Computed values

With r2SCAN, we obtain for Al2Tl2Cd2Ti9C5 (R3m) a shear modulus of 83 GPa and a Young's modulus of 205 GPa. With r2SCAN, we obtain for SrCa2CdO4 (R-3m) a formation energy of -2.65 eV per atom. Calculations on Sc11ZnN12 (Cmmm) with PBEsol yield a shear modulus of 140 GPa and a Young's modulus of 342 GPa. Calculations on BiAsO4 (I41/amd) with a calculation of effective masses (r2SCAN on HSE06's structure, without spin-orbit coupling) yield a distance from the electrons' edge to the other spin's of 0.00 eV, an electrons' distance to the next band at their edge of 0.18 eV, a holes' least distance to the next band, among the states near their edge of 0.00 eV, a hole mass in the lightest direction of 0.69 mₑ, a hole mass in the heaviest direction of 5.61 mₑ and a distance from the holes' edge to the other spin's of 0.00 eV. Calculations on K3Na9BiNb3O16 (R3m) with r2SCAN yield a computed band gap of 2.99 eV. Calculations on La4Ir3 (I-43d) with r2SCAN+rVV10 yield a volume of 25.4 Å³ per atom. With HSE06, we obtain for AlGaIn2Sb4 (I-4) a volume of 31.9 Å³ per atom. With HSE06, we obtain for Sr5GdYAlB6NO17 (P1) a computed least direct gap of 5.24 eV. Calculations on GaZnRbSb2O8 (P42/m) with r2SCAN yield a formation energy of -1.75 eV per atom. With r2SCAN, we obtain for Heusler Ni2MgSb a formation energy of -0.20 eV per atom. With r2SCAN, we obtain for the (10-14) GdSi62P surface (R3m) (remark: may be polar) a surface energy of 1.39 J/m². Calculations on WFe2ZnSr6O14 (C2) with r2SCAN+U yield a density of 5.93 g/cm³ and an energy above competing phases of 19 meV/atom. With r2SCAN+rVV10, we obtain for the (1 1 1) RuBa2H6 surface (Fm-3m) a surface energy of 0.55 J/m². With r2SCAN+rVV10, we obtain for the (1 0 0) CdHgAgTe3 surface (C2/m) (remark: perhaps lowered by a distortion) a surface energy of 0.32 J/m². With r2SCAN, we obtain for RuTiCuO6 (Cmmm) a density of 5.57 g/cm³, an energy above competing phases of 43 meV/atom, a cohesive energy of 5.20 eV/atom and a states at Fermi level of 0.25 per eV per atom. Calculations on Bi5Gd3O12 (I-43m) with HSE06 yield a computed band gap of 3.86 eV. With r2SCAN, we obtain for the (01-12) surface of Sr3MgZrO6 (R-3c) a surface energy of 1.05 J/m². With r2SCAN, we obtain for the (4 1 1) WTa4Ge3 surface (I4/mcm) a surface energy of 2.21 J/m². With r2SCAN, we obtain for the (20-21) Nb3TaN4 surface (P-6m2) a surface energy of 2.94 J/m². Calculations on Ni8SiSe15 (Cm) with r2SCAN yield a volume of 18.3 Å³ per atom. With r2SCAN+U, we obtain for CoCeO4 (I41/a) a largest atomic moment of 3.01 μB, a magnetisation of 0.00 T and a lead of parallel spins over the best other order of -17 meV per magnetic atom. Calculations on Lu2Si2O7 (P21/c) with r2SCAN yield a magnetic moment of 0.00 μB per atom. Calculations on CsSiF5 (P212121) with r2SCAN+rVV10 yield a magnetic moment of 0.00 μB per atom. Calculations on MgLaSiO4F (C2/c) with a hybrid's calculation of manganese's light (HSE06 ΔSCF on r2SCAN+U's structure, scaled to measurement) yield an energy of Mn²⁺'s emission of 1.71 eV. With HSE06, we obtain for Ti2Pb6SrBa7O24 (R32) a volume of 14.7 Å³ per atom. Calculations on Al3CaSiN5 (P21) with r2SCAN yield an electronic permittivity by r2SCAN of 4.38. With r2SCAN+rVV10, we obtain for Ca3GeSe2S2 (P21) a magnetic moment of 0.00 μB per atom. Calculations on the (1 0 2) TaS3 surface (P21/m) with r2SCAN+rVV10 yield a work function of 5.58 eV. Calculations on NaW4Si8N16 (P-6m2) with r2SCAN yield a shear modulus of 53 GPa and a Young's modulus of 134 GPa. With r2SCAN, we obtain for FeNiSn (Cmcm) a volume of 14.5 Å³ per atom. With r2SCAN, we obtain for Pt3CdO6 (Cmmm) a bulk modulus of 220 GPa. With HSE06, we obtain for Cs3CuTi2O6 (P1) a computed least direct gap of 4.48 eV and a computed band gap with spin-orbit coupling of 4.35 eV.